Compound  Symmetry  measured  Functional  Result
rutile iridium(IV) oxide  -  volume = 10.68 Å³/atom (diffraction)  SevenNet-0 (machine-learned potential)  volume per atom 11.0 Å3/atom
NiAgAl  I4mm  -  PET-OMat-S (machine-learned potential)  C$_{44}$ 68.38 GPa; Voigt-Reuss-Hill Poisson ratio ν$_{VRH}$ 0.344
Ta$_2$NbB$_6$  R-3m  -  DFT-PBE  volume per atom 9.2 Å3/atom
ZnHg$_3$Se$_4$  P-43m  -  DFT-PBEsol  volume per atom 27.2 Å3/atom